With DFT-PBE, we obtain for zirconium silicate (R-3m) a computed band gap of 3.94 eV. As measured, ZrSiO4 (I41/amd) has a band gap of 7.1 eV (estimate from synchrotron-excited luminescence spectra).
Calculations on InCuGa2O4 (P-6m2) with MACE-MPA-0 (machine-learned potential) yield a volume of 12.4 Å³/atom.
With r²SCAN+D3(BJ), we obtain for tin disulfide (Fd-3m) a volume of 23.1 Å³/atom.
With DFT-r2SCAN, we obtain for In2B2AsSb3 (Pmm2) a formation energy of 0.28 eV/atom.
Calculations on PtNi3Si4 (P4mm) with DFT (LDA) yield a density of states within about 0.2 eV of the Fermi level of 0.298 states/eV per atom.
With SCAN, we obtain for PtIn2 (Fm-3m) a density of states within about 0.2 eV of the Fermi level of 0.354 states/eV per atom and a mean Fermi velocity of 11.92 10⁵ m/s.
With MACE-MPA-0 (machine-learned potential), we obtain for Zn3S2Se (Imm2) a volume of 21.3 Å³/atom.
With DFT-PBE, we obtain for Er2Nd5Mn8Si10 (Cmmm) a volume of 18.1 Å³/atom.
With DFT (LDA), we obtain for NbZr2Ta5Si4 (Cmm2) a density of states within about 0.4 eV of the Fermi level of 0.614 states/eV per atom.
Calculations on HfSi7C8 (P3m1) with SevenNet-l3i5 (machine-learned potential) yield a volume of 11.2 Å³/atom.
Calculations on Na4RuIrO6 (C2) with DFT-PBEsol yield a lattice constant a of 5.425 Å, a lattice constant b of 9.390 Å, a lattice constant c of 5.589 Å, a density of 5.946 g/cm³, a mean distance to the nearest neighbour of 2.104 Å and a β of the conventional cell of 109.2 °.
Calculations on CoIrNiSi6 (P3m1) with DFT-PBEsol yield a formation energy of -0.53 eV/atom.
Calculations on SbMoN (P4/nmm) with MACE-MPA-0 (machine-learned potential) yield a lowest optical phonon at the zone centre (negative if imaginary) of -149.5 cm⁻¹.
With DFT-PBE, we obtain for chalcopyrite copper gallium sulfide (started as Cc) an energy relative to the I-42d structure of 0.000 meV/atom.
With DFT (LDA), we obtain for In2Ga2Al3P7 (I-4m2) (-2% uniaxial strain along [001]) a computed smallest direct gap of 1.401 eV.
Calculations on MnFeCo2Ni4 (Pmm2) (+4.5% shear strain between [010] and [001]) with DFT-PBEsol yield a mean distance to the nearest neighbour of 2.405 Å, a shortest distance from Mn to its first shell of neighbours of 2.417 Å and a longest distance from Mn to its first shell of neighbours of 2.551 Å.
With PBE+U, we obtain for EuPt4Sn4 (P63/mmc) a largest spin moment on one atom of 6.710 μB.
With r²SCAN+D3(BJ), we obtain for Nb2WMoSe8 (Pmm2) (-0.75% uniaxial strain along [001]) a computed band gap of 0.00 eV.
Calculations on a sheet of InGaSeTe (+1.2% biaxial strain in its plane) with SCAN yield an electron effective mass of 0.17 m_e.
With DFT (LDA), we obtain for Ti2N2FBr (Pmm2) (remark: without LO-TO splitting) a highest zone-center phonon of 668 cm-1.
Calculations on Ba2GaPO6 (Pmm2) (on the lattice of Ba2GaVO6) with DFT-PBE yield a mean distance to the nearest neighbour of 1.964 Å and a mean distance from the P site to its 5 nearest neighbours of 1.734 Å.
With r²SCAN+rVV10, we obtain for SrMgTe2 (P4/mmm) a volume of 32.4 Å³/atom.
With DFT-PBE, we obtain for Sn5C7Si4 (P3m1) (remark: doubtful: it includes the strain energy of another functional's geometry) a formation energy of 0.88 eV/atom.
With GFN1-xTB (tight binding), we obtain for Zr2CuSe4 (Fd-3m) a computed band gap of 0.00 eV.
With DFT-r2SCAN, we obtain for W3Ge2Si4 (Cm) (+1.5% biaxial strain in the (100) plane) a volume of 14.3 Å³/atom.
Calculations on H2YGaO4 (Pm) (-3% biaxial strain in the (001) plane) with GLLB-SC yield a hole mass (harmonic mean over directions) of 1.973 m_e.
With DFT-PBE, we obtain for AgGaOS (Pmm2) a computed band gap of 0.00 eV.
With HSE06@PBE, we obtain for HgZnS2 (P3m1) (-0.8% uniaxial strain along [0001]) a computed band gap of 1.34 eV.
Calculations on rhombohedral bismuth ferrite (R3c) (at 8 GPa) with DFT-r2SCAN yield a largest spin moment on one atom of 3.926 μB. Experimentally, BiFeO3 (R3c) has an ordered moment of 3.9 μB (for Fe, give or take 0.2, including the spin that spreads onto neighbouring oxygen, at 5 K, by inelastic neutron scattering, on a single crystal).
Calculations on Hf3Sb2S3 (P-62m) with DFT-PBEsol yield a volume of 22.2 Å³/atom.
With rev-vdW-DF2, we obtain for cooperite (platinum(II) sulfide) (+1.5% biaxial strain in the (100) plane) an energy relative to the unstrained cell of 7.424 meV/atom and a mean in-plane stress, positive in tension of 4.129 GPa.
Calculations on La2GeCl2 (R-3m) with rev-vdW-DF2 yield a lowest optical phonon at the zone centre (negative if imaginary) of 76.96 cm⁻¹.